First-principles data

When ordered CdS₀.₇₅Te₀.₂₅ (space group P3m1) (-1.2% biaxial strain in the (0001) plane) is calculated with GGA-PBEsol (remark: without LO-TO splitting), the top zone-centre optical mode is 295 cm^-1. When tetragonal BaCu₂S₂ (+2% uniaxial strain along [100], other dimensions held) is calculated with PBE+D3 (remark: without LO-TO splitting), the top zone-centre optical mode is 283 cm^-1. We ran GGA-PBEsol on PdPtSe₂ (space group P-3m1) (remark: without LO-TO splitting) and found that its top zone-centre optical mode is 180 cm^-1. We ran GGA-PBE on ZrTa₂ (space group Fmmm) (remark: without LO-TO splitting) and found that its top zone-centre optical mode is 140 cm^-1. When CuPt-ordered In₀.₅Ga₀.₅Sb is calculated with revPBE+D3(BJ) (remark: without LO-TO splitting), the top zone-centre optical mode is 215 cm^-1. When a sheet of WMoSe4 (+2% biaxial strain in its plane) is calculated with MACE-MPA-0 (machine-learned potential) (remark: without LO-TO splitting), the top zone-centre optical mode is 310 cm^-1. When InGaNSb (space group Pmm2) is calculated with MACE-MPA-0 (machine-learned potential) (remark: doubtful: it relaxed to a cell whose proportions differ from the given one's by over 8%; without LO-TO splitting), the top zone-centre optical mode is 441 cm^-1. We ran GGA-PBEsol on thallic arsenate (space group I-4) (remark: without LO-TO splitting) and found that its top zone-centre optical mode is 789 cm^-1. We ran PET-OMAD-S (machine-learned potential) on MgCdF4 (space group Cmmm) (+1.5% biaxial strain in the (010) plane) (remark: without LO-TO splitting) and found that its top zone-centre optical mode is 468 cm^-1. When romarchite (tin(II) oxide) (+1% biaxial strain in the (001) plane) is calculated with PBE+D3(BJ) (remark: without LO-TO splitting), the top zone-centre optical mode is 433 cm^-1. When Hg2O (space group Pn-3m) is calculated with RPBE (remark: without LO-TO splitting), the top zone-centre optical mode is 356 cm^-1. We ran SevenNet-0 (machine-learned potential) on AgCu₂Sn (space group F-43m) (remark: without LO-TO splitting) and found that its top zone-centre optical mode is 153 cm^-1. We ran GGA-PBEsol on ordered Mg₀.₅Zn₀.₅O (space group R-3m) (+1.5% uniaxial strain along [11-20]) (remark: without LO-TO splitting) and found that its top zone-centre optical mode is 609 cm^-1. When MgGaB₂C₂ (space group Pmm2) is calculated with PET-OMat-S (machine-learned potential) (remark: without LO-TO splitting), the top zone-centre optical mode is 1300 cm^-1. We ran GGA-PBEsol on ordered GaP₀.₅As₀.₅ (space group P3m1) (remark: without LO-TO splitting) and found that its top zone-centre optical mode is 350 cm^-1. We ran DFT-LDA on tetraiodogermane (space group P-43m) (on the lattice of SnI4) (remark: without LO-TO splitting) and found that its top zone-centre optical mode is 238 cm^-1. When B2 nickel monoaluminide (space group Pm-3m) is calculated with GGA-PBE (remark: without LO-TO splitting), the top zone-centre optical mode is 290 cm^-1. We ran DFT-LDA on orthorhombic TiPd martensite (remark: without LO-TO splitting) and found that its top zone-centre optical mode is 261 cm^-1. When SrCd₂As₂ (space group P-3m1) (+3% uniaxial strain along [1-100]) is calculated with optB88-vdW (remark: doubtful: the differences between the cells may be largely numerical noise or rounding; without LO-TO splitting), the top zone-centre optical mode is 166 cm^-1. When PbSrHf₂O₆ (space group Amm2) is calculated with MACE-MPA-0 (machine-learned potential) (remark: without LO-TO splitting), the top zone-centre optical mode is 756 cm^-1. We ran PET-OMat-S (machine-learned potential) on MoPdSi (space group F-43m) (remark: without LO-TO splitting) and found that its top zone-centre optical mode is 224 cm^-1. When InGaPAs (space group R3m) is calculated with GFN1-xTB (tight binding) (remark: without LO-TO splitting), the top zone-centre optical mode is 318 cm^-1. We ran LDA+U on Cs2AuCuO4 (space group Amm2) (remark: without LO-TO splitting) and found that its top zone-centre optical mode is 646 cm^-1. When gray tin (elemental tin) is calculated with PET-OMAD-S (machine-learned potential) (remark: without LO-TO splitting), the top zone-centre optical mode is 183 cm^-1. When Sn (alpha (diamond cubic), Fd-3m) is measured, the highest zone-centre phonon is 196.7 cm⁻¹ (film, 300 K, Raman mapping). We ran PBE+D3(BJ) on ZrTe2 (space group P-3m1) (at 2 GPa) (remark: without LO-TO splitting) and found that its top zone-centre optical mode is 235 cm^-1. We ran PET-OMat-S (machine-learned potential) on LaHf₃Bi₅ (space group P-62m) (remark: without LO-TO splitting) and found that its top zone-centre optical mode is 151 cm^-1. When tetradymite-type Sb2SeTe2 (space group R-3m) is calculated with PBE+D3(BJ) (remark: without LO-TO splitting), the top zone-centre optical mode is 180 cm^-1. As measured, it has a highest zone-centre phonon of 168 cm⁻¹ (rhombohedral tetradymite-type, 300 K, polarised micro-Raman). We ran r²SCAN on In₂AlSb₃ (space group I-4m2) (-0.5% biaxial strain in the (001) plane) (remark: without LO-TO splitting) and found that its top zone-centre optical mode is 312 cm^-1. We ran GGA-PBEsol on HfSi₅N₈ (space group I-4) (remark: without LO-TO splitting) and found that its top zone-centre optical mode is 957 cm^-1. When Sb₂POF (space group P4/nmm) is calculated with SevenNet-0 (machine-learned potential) (remark: without LO-TO splitting), the top zone-centre optical mode is 421 cm^-1. When dibismuth tritelluride (space group R-3m) is calculated with PBE+D3(BJ) (remark: without LO-TO splitting), the top zone-centre optical mode is 141 cm^-1. When it is measured, the highest zone-centre phonon is 132.1 cm⁻¹ (Raman). When Ga₂AlAs₃ (space group P3m1) (+1% uniaxial strain along [11-20]) is calculated with GGA-PBEsol (remark: without LO-TO splitting), the top zone-centre optical mode is 362 cm^-1.